Crystal	Space group	Case	Functional	Remark	Result	measured
TaNbO4	No. 113	+2.25% [001]/[100] shear strain	DFT (PBE)	-	density of states within about 0.4 eV of the Fermi level 0.457 states/eV per atom; energy relative to the unstrained cell 1.792 meV/atom; shear stress 2.108 GPa	-
cubic perovskite SrSnO3	-	-	rigid-ion Morse (force field)	without LO-TO splitting	top optical phonon 722 cm⁻¹	-
Sr2ZrPbO6	Pmm2	-	DFT (PBEsol)	-	mean electron mass 0.29 electron masses	-
CoNiBr4	-	sheet	optB86b-vdW	-	largest spin moment on one atom 2.341 μB	-
CoAgNi	P3m1	-	revPBE	doubtful	calculated band gap 0.00 eV	-
Cd2SeTe	No. 115	-2.4% biaxial strain parallel to (001), zero out-of-plane strain	bond-order (force field)	-	energy relative to the unstrained cell 10.61 meV/atom; mean in-plane stress, positive in tension -2.481 GPa	-
SrCaTa2O6	No. 123	at 8 gigapascals	DFT (r2SCAN)	doubtful	density of states within about 0.2 eV of the Fermi level 0.224 states/eV per atom	-
InGa4AlN6	P3m1	-1% uniaxial strain along [0001]	GFN1-xTB (tight binding)	-	energy relative to the unstrained cell 0.684 meV/atom; uniaxial stress, positive in tension -1.647 GPa	-
Ca3AsSb	No. 25	-1% biaxial strain parallel to (001)	vdW-DF-cx	doubtful	mean electron mass 0.90 electron masses	-
VSe2	P-3m1	-	DFT (LDA)	not the ground state	density of states within about 0.2 eV of the Fermi level 0.776 states/eV per atom; mean Fermi velocity 3.166 10⁵ m/s; largest spin moment on one atom 0.001 μB	-
GaAlN2	No. 156	-	DFT (PBEsol)	-	lattice constant a 3.147 Å; lattice constant c 10.19 Å; density 4.739 g/cm³; mean distance to the nearest neighbour 1.912 Å; shortest distance from Ga to its first shell of neighbours 1.930 Å; longest distance from Ga to its first shell of neighbours 1.964 Å	-
Ba2PbZr3O9	No. 123	-	DFT (PBE)	-	density 6.679 g/cm³; lattice constant a 4.210 Å	-
BaSrZrTiO6	No. 84	-	LAK	doubtful: it includes the strain energy of another functional's geometry	energy relative to the I-4 order -3.406 meV/atom	-
Cu3Au-type Pt3In	-	-	LAK	-	volume 17.0 Å³ per atom	volume = 15.86 Å³/atom (diffraction)
NiWSi4	No. 22	-	DFT (PBEsol)	-	energy of formation -0.07 eV per atom	-
Sr2HfTiO6	No. 25	+3% biaxial strain parallel to (001)	DFT (r2SCAN)	doubtful	mean electron mass 1.08 electron masses	-
Ti2TaVC4	No. 12	-4.5% biaxial strain parallel to (001)	DFT (PBEsol)	-	longest distance from Ti to its first shell of neighbours 2.228 Å; strain normal to the (001) plane 2.668 %	-
ZrRuSi2	P4/mmm	-	DFT (PBE)	-	volume 15.3 Å³ per atom	-
LuTaO4	No. 119	-	DFT (PBEsol)	without LO-TO splitting	top optical phonon 707 cm⁻¹	-
Ba2PbHf3O9	P4/mmm	-	hybrid DFT (HSE06)	-	calculated smallest direct gap 4.622 eV	-
2H-ZnS	-	-2.4% biaxial strain parallel to (0001)	DFT (PBEsol)	-	lattice constant a 3.693 Å; lattice constant c 6.306 Å; density 4.346 g/cm³; mean distance to the nearest neighbour 2.293 Å; shortest distance from S to its first shell of neighbours 2.293 Å; longest distance from S to its first shell of neighbours 2.310 Å	unstrained ZnS (wurtzite 2H, P63mc): density = 4.09 g/cm³ (X-ray density); unstrained ZnS (wurtzite, P63mc): a = 3.811, c = 6.234 Å (300 K)
Cr3SnP	No. 113	-	MACE-MPA-0 (machine-learned potential)	-	elastic constant C11 101.9 GPa; elastic constant C12 59.51 GPa; elastic constant C13 52.94 GPa; elastic constant C33 209.4 GPa; elastic constant C44 -52.54 GPa	-
BiSbCl6	-	ultrathin sheet	hybrid DFT (HSE06)	-	calculated band gap 3.70 eV	-
Si4Ge3	No. 12	-	DFT (PBE)	-	density of states within about 0.2 eV of the Fermi level 0.339 states/eV per atom	-